| Crystal | Symmetry | Case | observed | Method | Remark | Result |
|---|---|---|---|---|---|---|
| alumina (11$\bar{2}$0) | R3m, No. 160 | 9.0 Å thick film | - | HSE06@PBE | - | VBM depth below vacuum 8.05 eV |
| NbOI2 | C2 | sheet, 1 layer | - | optB86b-vdW | - | VBM depth below vacuum 5.40 eV |
| ordered WSe$_{1.5}$S$_{0.5}$ | Cm, No. 8 | - | - | DFT-LDA | doubtful: it includes the strain energy of another functional's geometry | formation energy from the elements -0.70 eV per atom |
| ZnCdSSe (11$\bar{2}$0) | R3m, No. 160 | 4.0 Å thick film | - | PET-OMat-S (machine-learned potential) | - | surface formation energy 0.18 J m-2 |
| CoMo$_2$S$_4$ (001) | C2/m, No. 12 | 16.1 Å thick film | - | DFT (r2SCAN) | doubtful: it includes the strain energy of another functional's geometry | surface formation energy 2.23 J m-2 |
| W3VS8 | P-6m2 | - | - | DFT-LDA | - | near-Fermi-level density of states (DOS, window half-width ≈ 0.4 eV) 0.209 states/eV per atom; max. atomic spin moment m$_s$ 0.000 μ_B |
| gallium niobate (100) | C2/m, No. 12 | 6.0 Å thick film | - | DFT (r2SCAN) | - | VBM depth below vacuum 7.89 eV |
| Ga$_2$CO | R3m, No. 160 | - | - | DFT (PBEsol) | - | elastic stiffness c33 238.5 GPa; elastic stiffness c44 60.73 GPa |
| ZrSnS2Se2 | P2/m | sheet, 1 layer | - | LDA (VWN) | doubtful | near-Fermi-level density of states (DOS, window half-width ≈ 0.2 eV) 0.169 states/eV per atom |
| cadmium diarsenide | I4$_1$22, No. 98 | neutral As self-interstitial, supercell of 24 atoms, under arsenic-rich conditions | - | DFT (r2SCAN) | - | defect formation energy 1.91 eV |
| ordered K$_{1.5}$Na$_{0.5}$Te | P$\bar{4}$m2, No. 115 | - | - | DFT-LDA | - | mean atomic volume 38.7 Å^3/atom |
| ordered WS$_{1.5}$Se$_{0.5}$ | P$\bar{6}$m2, No. 187 | substitutional Ta on the W site (site 3 of 3), dopant: Ta, 25% | - | DFT-LDA | doubtful | total magnetization of the cell 0.000 μ_B; max. atomic spin moment m$_s$ 0.000 μ_B |
| SnKAs | P6$_3$mc, No. 186 | - | - | DFT (PBEsol) | - | calculated lowest direct band-gap energy E$_{dir}$ 0.460 eV |
| tungsten digermanide (001) | I4/mmm, No. 139 | 8.2 Å thick film | - | DFT (PBEsol) | - | workfunction 4.60 eV |
| FeNi (11$\bar{2}$0) | R$\bar{3}$m, No. 166 | 6.2 Å thick film | - | DFT (PBEsol) | - | mean nearest-neighbour (NN) spacing 2.401 Å; vertical distance between the film's topmost and bottommost nuclei 4.896 Å; shortest interatomic contact 2.356 Å |
| calcium sulfate | F$\bar{4}$3m, No. 216 | - | CaSO4 (Cmcm): volume = 12.73 Å³/atom (diffraction) | MACE-MPA-0 (machine-learned potential) | - | mean atomic volume 25.7 Å^3/atom |
| Ni2AuSn | Fm-3m | (110) surface, 6.5 Å film | - | DFT (PBEsol) | - | surface formation energy 1.29 J m-2 |
| MgPbO2 | P4/nmm | (100) surface, 6.0 Å film | - | LAK | - | calculated lowest direct band-gap energy E$_{dir}$ 1.921 eV |
| Ti$_3$CN$_2$ (100) | C2/m, No. 12 | 13.5 Å thick film | - | DFT (PBEsol) | - | workfunction 3.67 eV |
| hexagonal sodium bismuthide (0001) | P6$_3$/mmc, No. 194 | 4.8 Å thick film | - | DFT-LDA | - | surface formation energy 0.31 J m-2 |
| D024 Pd$_3$Hf | P6$_3$/mmc, No. 194 | - | - | DFT (r2SCAN) | - | near-Fermi-level density of states (DOS, window half-width ≈ 0.4 eV) 0.149 states/eV per atom |
| ScGe2SbS5 | P3m1 | sheet, 2 layers | - | rev-vdW-DF2 | - | mean nearest-neighbour (NN) spacing 2.640 Å; geometric thickness (center to center of the outermost atoms) 27.81 Å; mean interlayer d-spacing 15.34 Å |
| In3Al2GaN6 | P31m | - | - | PBE+D3(BJ) | doubtful: it includes the strain energy of another functional's geometry | formation energy from the elements -0.45 eV per atom |
| Nb$_2$HfCN$_2$ | P$\bar{3}$m1, No. 164 | neutral Hf vacancy, relative to the pure elements, supercell of 24 atoms | - | DFT (PBE) | doubtful: it includes the strain energy of another functional's geometry | defect formation energy 1.67 eV |
| CdZnNbVO7 | P1 | Bi substituting for Cd, 1 in 4 | - | DFT (r2SCAN) | - | total magnetization of the cell 1 μ_B; max. atomic spin moment m$_s$ 0.390 μ_B |
| CoPd | - | (100) film, about 8 Å thick ({110} on the underlying cubic axes) | - | DFT (PBEsol) | - | total magnetic moment per atom 1.13 μB/atom |
| SnSiO4 | P21212 | (010) surface, 4.9 Å film | - | SevenNet-0 (machine-learned potential) | - | surface formation energy 0.47 J m-2 |
| RhRu$_{11}$ | Amm2, No. 38 | neutral Ru vacancy (site 8 of 8), 36-atom supercell | - | DFT (r2SCAN) | - | mean outward displacement of first-shell atoms from the defect site -0.003 Å; maximum displacement of a host atom from its unrelaxed position 0.038 Å |
| TaWMo | I4mm | neutral Mo-on-Ta antisite, 27-atom cell | - | DFT (r2SCAN) | - | near-Fermi-level density of states (DOS, window half-width ≈ 0.4 eV) 0.379 states/eV per atom |
| ordered W$_{0.6}$Mo$_{0.4}$Si$_2$ | C2/m, No. 12 | - | - | DFT (r2SCAN) | - | near-Fermi-level density of states (DOS, window half-width ≈ 0.4 eV) 0.098 states/eV per atom |
| MoSSe | P-3m1 | sheet, 5 layers | - | r2SCAN+D3(BJ) | doubtful | VBM depth below vacuum 4.90 eV |
| NiPdSi$_2$ (001) | P2$_1$/m, No. 11 | 5.9 Å thick film | - | MACE-MPA-0 (machine-learned potential) | - | surface formation energy 1.49 J m-2 |